DFT results

* tetragonal InGa2AsSb2 (space group I-4m2, tetragonal), Cd on the In site, 1 of 5 replaced: r2SCAN lattice parameter a 4.296 Å, c-axis lattice parameter 18.58 Å, average bond length at the dopant site (4 nearest neighbors) 2.752 Å, lattice volume change on a per-atom basis -0.379 %
* WN, thin (10-10)-oriented layer, with a thickness of about 8 Å: PBE lattice parameter a 2.916 Å, b-axis lattice constant 6.454 Å, mean nearest-neighbor separation 1.985 Å, vertical distance between the top and bottom atoms 5.987 Å
* cubic Ag3AsS4 (space group P-43m, cubic), Si on the As site, 1 of 4 replaced: r2SCAN lattice parameter a 5.641 Å, average bond length at the dopant site (4 nearest neighbors) 2.134 Å, lattice volume change on a per-atom basis -1.233 %
* rhombohedral PdAu (space group R-3m, rhombohedral), Ag on the Au site, biaxial ε_∥ = -0.5% in (0001) ({111} in cubic indices), 1/16 substitution: PBEsol lattice parameter a 2.818 Å, c-axis lattice parameter 13.70 Å, average bond length at the dopant site (12 nearest neighbors) 2.806 Å, lattice volume change on a per-atom basis -0.050 %
* 2H-SiC (space group P63mc, hexagonal): PBEsol lattice parameter a 3.075 Å, c-axis lattice parameter 5.047 Å; vs experimental value: a = 3.081, c = 5.039 Å (α, wurtzite)
* 2H-TaS2 (space group P63/mmc, hexagonal): PBE+D3(BJ) lattice parameter a 3.301 Å, c-axis lattice parameter 12.03 Å, volumetric mass density 7.168 g/cc, mean nearest-neighbor separation 2.467 Å, average layer spacing d_avg 6.016 Å; vs experimental value: a = 3.315 Å (2H), density = 6.86 g/cm³ (hexagonal)
* GeSb2Te4 (space group R-3m), Ga substituting for Ge, 1 in 4: r2SCAN lattice parameter a 4.301 Å, c-axis lattice parameter 39.00 Å, average bond length at the dopant site (6 nearest neighbors) 2.922 Å, lattice volume change on a per-atom basis -0.356 %
* monoclinic SnGe (space group Cm, monoclinic), P on the Ge site (site 1 of 5), 1 of 15 replaced: PBEsol lattice parameter a 7.518 Å, b-axis lattice constant 4.331 Å, c-axis lattice parameter 17.86 Å, average bond length at the dopant site (4 nearest neighbors) 2.495 Å, lattice volume change on a per-atom basis -0.038 %
* trigonal Ga2CO (space group P3m1, trigonal): PBE lattice parameter a 3.336 Å, c-axis lattice parameter 5.310 Å, volumetric mass density 5.432 g/cc, mean nearest-neighbor separation 1.990 Å, separation of the closest pair of atoms 1.956 Å
* Cs2MnTe2 (space group C2/c), Ag substituting for Mn, 1 in 6: r2SCAN lattice parameter a 10.75 Å, b-axis lattice constant 15.42 Å, c-axis lattice parameter 7.231 Å, average bond length at the dopant site (4 nearest neighbors) 2.852 Å, lattice volume change on a per-atom basis 0.258 %
* orthorhombic Lu2AlGaB8 (space group Amm2, orthorhombic): r2SCAN lattice parameter a 3.557 Å, b-axis lattice constant 9.244 Å, c-axis lattice parameter 7.257 Å, volumetric mass density 7.420 g/cc, mean nearest-neighbor separation 1.961 Å, separation of the closest pair of atoms 1.706 Å
* orthorhombic GeSnO4 (space group Pmn21, orthorhombic): PBEsol lattice parameter a 3.066 Å, b-axis lattice constant 9.231 Å, c-axis lattice parameter 4.576 Å
* trigonal InGa2Al3N6 (space group P3m1, trigonal), Cd on the Ga site (site 1 of 2), 1 of 6 replaced: PBEsol lattice parameter a 3.213 Å, c-axis lattice parameter 15.81 Å, average bond length at the dopant site (4 nearest neighbors) 2.190 Å, lattice volume change on a per-atom basis 1.958 %
* orthorhombic Ti2HfCN2 (space group Imm2, orthorhombic), Mo on the Ti site (site 1 of 2), 1 of 10 replaced: PBEsol lattice parameter a 3.085 Å, b-axis lattice constant 4.332 Å, c-axis lattice parameter 9.264 Å, average bond length at the dopant site (6 nearest neighbors) 2.206 Å, lattice volume change on a per-atom basis 0.203 %
* delafossite InCuO2: PBE lattice parameter a 3.347 Å, c-axis lattice parameter 17.57 Å, volumetric mass density 6.147 g/cc, mean nearest-neighbor separation 1.949 Å, separation of the closest pair of atoms 1.863 Å; vs experimental value: a = 3.29, c = 17.39 Å (3-layer polytype, powder)
* monoclinic HfSi3O8 (space group C2/m, monoclinic): PBEsol lattice parameter a 8.568 Å, b-axis lattice constant 5.732 Å, c-axis lattice parameter 4.353 Å, interaxial angle β in the conventional cell 92.28 deg
* trirutile Fe2TeO6, Nb on the Te site, 1 of 4 replaced: PBE (remark: not the ground state) lattice parameter a 4.660 Å, c-axis lattice parameter 8.921 Å, average bond length at the dopant site (6 nearest neighbors) 2.010 Å, lattice volume change on a per-atom basis -1.155 %
* trigonal GaAlNAs (space group P3m1, trigonal): PBEsol lattice parameter a 3.565 Å, c-axis lattice parameter 5.990 Å
* rhombohedral HfNCl (space group R-3m, rhombohedral), O on the Cl site, (0001) biaxial strain ε_∥ = +1.6% (ordered-cell indexing), 12.5% O: PBE+D3(BJ) lattice parameter a 3.631 Å, c-axis lattice parameter 27.33 Å, average bond length at the dopant site (6 nearest neighbors) 2.389 Å, lattice volume change on a per-atom basis -0.036 %
* rhombohedral Bi2Te2Se (space group R3m, rhombohedral): PBE+D3(BJ) lattice parameter a 4.309 Å, c-axis lattice parameter 29.52 Å
* CsTeSeO6 (space group Imma): PBE lattice parameter a 7.147 Å, b-axis lattice constant 7.341 Å, c-axis lattice parameter 10.25 Å
* trigonal Cd4Zn2S3Se3 (space group P3m1, trigonal), P on the S site (site 2 of 3), 1 of 9 replaced: r2SCAN lattice parameter a 4.107 Å, c-axis lattice parameter 20.60 Å, average bond length at the dopant site (4 nearest neighbors) 2.490 Å, lattice volume change on a per-atom basis -0.075 %
* HfTa2C3, thin (001)-oriented layer, approximately 10 Å thick, {110} in cubic notation: PBE lattice parameter a 3.200 Å, b-axis lattice constant 4.530 Å, mean nearest-neighbor separation 2.212 Å, vertical distance between the top and bottom atoms 8.090 Å
* Ga2Al3As4Sb (space group Cm), Cd substituting for Ga (site 1 of 2), 1 in 6: PBE lattice parameter a 7.159 Å, b-axis lattice constant 4.135 Å, c-axis lattice parameter 17.21 Å, average bond length at the dopant site (4 nearest neighbors) 2.630 Å, lattice volume change on a per-atom basis 1.000 %